Formula & Symmetry & System & Functional & Result & experiment \\
\hline
chalcopyrite copper gallium ditelluride & - & carriers: holes & PBEsol, with HSE06's band energies & hole mobility μh along the most favorable axis, calculated with full matrix elements 550 cm2/V·s; μh ⊥ c (tetragonal, trigonal or hexagonal) 510 cm2/V·s; c-axis hole mobility (tetragonal, trigonal or hexagonal crystal) 550 cm2/V·s; weighted mobility of holes 130 cm2/V·s; momentum scattering time of holes 120 fs; abs(S) at nh = 10¹⁸ cm⁻³ (same model) 380 μV K⁻¹ & - \\
Sr3Ga4Al3Ge16 & P-43n, No. 218 & - & r²SCAN & total magnetic moment per atom 0.0 Bohr magnetons per atom & - \\
TmWB4 & Pbam & - & HSE & crystal density 10.65 g/cm3; energy above the convex hull of competing phases -59 meV/atom & - \\
LiBi2 & I4/mmm & - & optB86b-vdW & crystal density 9.16 g/cm3; energy above the convex hull of competing phases 51 meV/atom; DOS at the Fermi level 0.38 per eV per atom & - \\
Ba3CaMg5Bi6 & P31m & start: r²SCAN & G₀W₀@r2SCAN & minimum direct band gap Eg (G0W0 on r2SCAN) 1.42 eV; difference between the direct and fundamental band gaps (G0W0 from r2SCAN) 0.00 eV & - \\
Sr4PtAs2 & I-42d, No. 122 & - & r2SCAN+rVV10 & formation energy -1.2 eV per atom & - \\
GeAs & R3m & - & HSE & calculated min. direct gap 1.16 eV & GeAs (monoclinic layered, C2/m): band gap 0.8 eV (single crystal, 77 K, scanning tunnelling spectroscopy) \\
Be7SiN6 & P-3m1, No. 164 & - & r²SCAN & formation energy -1.2 eV per atom & - \\
ordered ZnSe0.5S0.5 & P-4m2, No. 115 & - & r²SCAN & volume per atom 21 A^3/atom & - \\
CdGe2O2N2 & R-3m, No. 166 & - & HSE06+D3 & calculated min. direct gap 3.34 eV; crystal density 6.43 g/cm3; energy above the convex hull of competing phases 98 meV/atom & - \\
SmNiB4 & Cmmm, No. 65 & (201) face, no spin & r²SCAN & γ_surf 1.8 J m⁻² & - \\
HfGeAs & P4/nmm, No. 129 & (001) face & r²SCAN & γ_surf 0.8 J m⁻² & - \\
ZnSn2Cl6 & P-1, No. 2 & - & r²SCAN & crystal density 3.38 g/cm3; energy above the convex hull of competing phases 6 meV/atom; cohesive energy of the solid 2.97 eV per atom & - \\
NdCrB4 & Cmmm, No. 65 & (110) face & r²SCAN & work function φ 3.7 eV & - \\
2H-tungsten(IV) telluride & - & (0001) face & r2SCAN+rVV10 & γ_surf 0.2 J m⁻² & - \\
CaPt3O6 & Immm & - & HSE & calculated Eg 0.6 eV & - \\
PbBiFeHfO6 & R3, No. 146 & - & r2SCAN+U & G 54 GPa; Young's modulus 140 GPa & - \\
CsScSe2 & R-3m & - & HSE & calculated Eg 2.2 eV & - \\
MgSi4C4 & P-3m1, No. 164 & carriers: holes, per-atom: 0.1 & r²SCAN & r2SCAN Tc for p-type doping of 0.1 holes per atom 0.8 K; anisotropic Tc at a doping of 0.1 holes per atom (r2SCAN) 0.9 K; electron-phonon coupling strength calculated with r2SCAN at a hole concentration of 0.1 per atom 0.35; logarithmic average phonon frequency ω_log at 0.1 holes per atom in r2SCAN 41.3 meV & - \\
Sr2ZnSb2 & Pm, No. 6 & - & r2SCAN+rVV10 & total magnetic moment per atom 0.0 Bohr magnetons per atom & - \\
SrHoNiH5 & P21/m, No. 11 & - & r²SCAN & crystal density 5.99 g/cm3 & - \\
Nb2PdTe6 & C2/m, No. 12 & - & r2SCAN+rVV10 & crystal density 7.15 g/cm3; energy above the convex hull of competing phases 9 meV/atom; cohesive energy of the solid 4.14 eV per atom; DOS at the Fermi level 0.25 per eV per atom & - \\
Mg4VO5 & R-3m & - & r2SCAN+U & crystal density 4.01 g/cm3; energy above the convex hull of competing phases 2 meV/atom & - \\
cubic perovskite SrTcO3 & - & - & r²SCAN & volume per atom 12 A^3/atom & - \\